Formula & Symmetry & System & Functional & Remark & Result & lab value \\
\hline
ordered Ga0.5Al0.5P & P3m1 & uniaxial strain ∥ [0001]: +2% & PET-OMat-S (machine-learned potential) & - & volume 21 Å³/atom & - \\
rock-salt niobium(IV) carbide & - & P = 1.5 GPa & DFT-r2SCAN & - & volume 11 Å³/atom & NbC (Fm-3m) at ambient pressure: volume = 11.16 Å³/atom (diffraction) \\
antifluorite Li2Se & Fm-3m & +1.5% biaxial strain in the (001) plane & LDA+SOC & - & calculated smallest direct gap 3.062 eV & - \\
AlBN2 & P-4m2 & - & DFT-PBEsol & doubtful: the cell and its end members may not have kept one structure & energy of mixing from BN and AlN in the F-43m structure 335.9 meV/atom & - \\
BeK4P2 & R-3m & - & DFT-PBEsol & - & shear modulus (Hill average) 8.80 GPa; Young's modulus (Hill average) 22.88 GPa; elastic constant C11 34.59 GPa; elastic constant C12 11.95 GPa; elastic constant C13 7.68 GPa & - \\
AgCu2Pt & I-4m2 & - & DFT-PBEsol & - & lattice constant a 3.759 Å; lattice constant c 7.743 Å; density 13.05 g/cm³; mean distance to the nearest neighbour 2.658 Å & - \\
Al2Ru3Ti & P-3m1 & - & DFT-r2SCAN & - & volume 14 Å³/atom & - \\
zinc-blende indium(III) phosphide & F-43m & biaxially strained by -1.5% in the (001) plane & PET-MAD-S 1.6 (machine-learned potential) & - & volume 25 Å³/atom & unstrained InP (F-43m): volume = 25.41 Å³/atom (diffraction) \\
half-Heusler lithium zinc arsenide & F-43m & P = 12 GPa & HSE06@PBE & - & calculated band gap 1.4 eV & LiZnAs (F-43m) at ambient pressure: band gap = 1.51 eV \\
shandite-type Ni3Sn2S2 & R-3m & -2.4% uniaxial strain along [0001] & DFT (LDA) & - & density of states within about 0.2 eV of the Fermi level 0.468 states/eV per atom; energy relative to the unstrained cell 4.474 meV/atom; uniaxial stress, positive in tension -4.089 GPa & - \\
tetragonal PdO & P42/mmc & at 5 GPa & DFT-PBEsol & - & lattice constant a 2.995 Å; lattice constant c 5.334 Å; density 8.497 g/cm³; mean distance to the nearest neighbour 2.005 Å; shortest distance from O to its first shell of neighbours 2.005 Å; longest distance from O to its first shell of neighbours 2.005 Å & PdO (P42/mmc) at ambient pressure: density = 8.31 g/cm³; PdO (tetragonal, P42/mmc) at ambient pressure: a = 3.043 Å \\
ruthenium oxide & P42/mnm & uniaxial strain ∥ [001]: +1% & DFT-PBEsol & - & volume 10 Å³/atom & unstrained RuO2 (P42/mnm): volume = 10.46 Å³/atom (diffraction) \\
InNaSe2 & R-3m & biaxially strained by +1.2% in the (0001) plane & DFT-PBEsol & - & transverse speed of sound in a polycrystal 2.171 km/s; elastic Debye temperature 248.3 K & - \\
A-lanthanum(III) oxide & - & P = 6 GPa & HSE06@PBE & - & calculated band gap 5.7 eV & La2O3 (P-3m1) at ambient pressure: band gap = 5.4 eV \\
antiperovskite Ca3NSb & - & uniaxial strain ∥ [001]: +1.6% & PBEsol on HSE06 bands + SOC & - & electron mobility at 300 K (mean over directions) 189.9 cm²/(V s); electron mobility at 300 K (along the stress) 307.4 cm²/(V s); electron mobility at 300 K (across the stress, on average) 131.1 cm²/(V s); hole mobility at 300 K (mean over directions) 262.4 cm²/(V s); hole mobility at 300 K (along the stress) 200.9 cm²/(V s); hole mobility at 300 K (across the stress, on average) 293.1 cm²/(V s) & - \\
O2RbTl & R-3m & - & DFT-PBEsol & without LO-TO splitting & highest zone-center phonon frequency 412 cm-1 & - \\
wurtzite CdS & P63mc & +0.5% biaxial strain in the (0001) plane & DFT-PBEsol & - & energy relative to the unstrained cell 0.239 meV/atom; mean in-plane stress, positive in tension 0.476 GPa & - \\
NaSe2Tl & R-3m & - & r2SCAN+rVV10 & doubtful & hole mass (harmonic mean over directions) 0.680 m_e & - \\
Mo2TaTi & P4mm & - & DFT-PBEsol & - & lattice constant a 3.141 Å; lattice constant c 6.465 Å; density 10.95 g/cm³; mean distance to the nearest neighbour 2.716 Å & - \\
TiMoVC2 & R3m & - & DFT-PBE & - & formation energy -0.5 eV/atom & - \\
sodium bromide & Fm-3m & in the unit cell of NaCl & DFT-PBEsol & - & mean electron effective mass 0.29 m_e & - \\
w-boron nitride & P63mc & biaxially strained by +1.6% in the (11-20) plane & HSE06@PBE & - & calculated smallest direct gap 9.728 eV & BN (hexagonal (layered), P63/mmc): smallest direct gap = 6.42 eV (film, 300 K, photocurrent excitation spectroscopy) \\
CaZn2As2 & P-3m1 & - & WC & - & calculated smallest direct gap 0.398 eV & - \\
Ti2NbAl5 & P4/mmm & - & DFT-PBEsol & without LO-TO splitting & highest zone-center phonon frequency 338 cm-1 & - \\